{"formula": "B1 LiF", "xc": "PBEsol", "cell volume per atom [Å^3/atom]": 8.0, "experiment": "volume 8.17 Å³/atom (diffraction)"}
{"formula": "NbGe", "sg": "P63/mmc", "xc": "LDA", "cell volume per atom [Å^3/atom]": 17.3}
{"formula": "CsH2SI", "sg": "Pmma", "xc": "PET-OMat-S (machine-learned potential)", "remark": "doubtful: it relaxed to a cell whose proportions differ from the given one's by over 8%", "cell volume per atom [Å^3/atom]": 38.5}
{"formula": "Mo3S5Se", "sg": "P3m1, #156", "xc": "HSE06+D3(BJ)", "cell volume per atom [Å^3/atom]": 16.9}
{"formula": "Bi3PtCa2", "sg": "R32, #155", "xc": "r2SCAN", "remark": "doubtful: this method may have relaxed the cell to another structure than the given one", "cell volume per atom [Å^3/atom]": 31.4}
{"formula": "Rh2Re", "sg": "Cmcm, #63", "case": "-2% biaxial strain in the (010) plane", "xc": "r2SCAN", "cell volume per atom [Å^3/atom]": 13.5}
{"formula": "ZnTiIrGa", "sg": "F-43m", "xc": "r2SCAN", "cell volume per atom [Å^3/atom]": 14.4}
{"formula": "Nb5Mo", "sg": "Cmmm", "xc": "HSEsol", "cell volume per atom [Å^3/atom]": 17.0}
{"formula": "Nb2TaMo3", "sg": "Cmm2", "xc": "vdW-DF3-opt1", "cell volume per atom [Å^3/atom]": 16.5}
{"formula": "W3Te5S", "sg": "Cm, #8", "xc": "r²SCAN+rVV10", "cell volume per atom [Å^3/atom]": 24.8}
{"formula": "epsilon-TaN", "sg": "P-62m, #189", "case": "-1.6% biaxial strain in the (0001) plane", "xc": "HSE06", "cell volume per atom [Å^3/atom]": 11.0, "experiment": "unstrained TaN (P-62m): volume 11.34 Å³/atom (diffraction)"}
{"formula": "Ta2CdCl6", "sg": "C2/m", "xc": "HSE06+D3(BJ)", "cell volume per atom [Å^3/atom]": 22.7}
{"formula": "Pd3NiIr4Si4", "sg": "I-42m, #121", "xc": "r2SCAN", "cell volume per atom [Å^3/atom]": 13.8}
{"formula": "AgSrSCl", "sg": "P4/nmm, #129", "xc": "r²SCAN+D3(BJ)-ATM", "cell volume per atom [Å^3/atom]": 22.7}
{"formula": "Ga2Ir2YMg", "sg": "P-3m1, #164", "case": "+2% biaxial strain in the (0001) plane", "xc": "r²SCAN+D3(BJ)-ATM+SOC", "cell volume per atom [Å^3/atom]": 17.7}
{"formula": "SnSiGe3O9", "sg": "C2", "xc": "PBEsol", "cell volume per atom [Å^3/atom]": 12.3}
{"formula": "Ca3YAl8", "sg": "P3m1", "xc": "PBEsol", "cell volume per atom [Å^3/atom]": 20.6}
{"formula": "Zr3MoPd2Si3", "sg": "Amm2", "xc": "HSE06", "cell volume per atom [Å^3/atom]": 16.4}
{"formula": "AuVHf2", "sg": "P4/mmm, #123", "xc": "mBEEF", "cell volume per atom [Å^3/atom]": 17.9}
{"formula": "IrAl3", "sg": "Pm-3n", "xc": "r2SCAN", "cell volume per atom [Å^3/atom]": 14.4}
{"formula": "Zn2NiCoZr2Sc2", "sg": "I4mm, #107", "xc": "PET-OMat-S (machine-learned potential)", "cell volume per atom [Å^3/atom]": 17.3}
{"formula": "Zn3CdTeSe3", "sg": "Pm, #6", "xc": "PBEsol", "cell volume per atom [Å^3/atom]": 25.0}
{"formula": "Pd2Co3", "sg": "I4/mmm", "xc": "PBEsol", "cell volume per atom [Å^3/atom]": 12.2}
{"formula": "spinel CdIn2O4", "sg": "Fd-3m", "xc": "PET-OMat-S (machine-learned potential)", "cell volume per atom [Å^3/atom]": 14.5, "experiment": "volume 13.75 Å³/atom (diffraction)"}
{"formula": "ScCaLiF6", "sg": "P3, #143", "xc": "r2SCAN", "cell volume per atom [Å^3/atom]": 10.5}
{"formula": "MnFe2Rh", "sg": "I4/mmm", "xc": "BEEF-vdW", "remark": "doubtful: it relaxed to a cell whose proportions differ from the given one's by over 8%", "cell volume per atom [Å^3/atom]": 13.3}
{"formula": "ZnCdSe2", "sg": "Pmc2_1, #26", "xc": "PET-OMAD-S (machine-learned potential)", "cell volume per atom [Å^3/atom]": 25.1}
{"formula": "ZnMgO2", "sg": "P3m1, #156", "xc": "rigid-ion Morse (force field)", "cell volume per atom [Å^3/atom]": 11.8}
{"formula": "NbAgO3", "sg": "P4mm, #99", "xc": "PBEsol", "cell volume per atom [Å^3/atom]": 12.4, "experiment": "NbAgO3 (Pbcm): volume 12.15 Å³/atom (292 K, diffraction)"}
{"formula": "W3Ru", "sg": "Pm-3n", "xc": "OFR2", "cell volume per atom [Å^3/atom]": 15.3}
{"formula": "Rh3TiSc2", "sg": "P4/mmm, #123", "xc": "PBEsol", "cell volume per atom [Å^3/atom]": 15.6}
{"formula": "ZrHfGe2O8", "sg": "Cm, #8", "case": "at 15 GPa", "xc": "optB88-vdW", "cell volume per atom [Å^3/atom]": 11.6}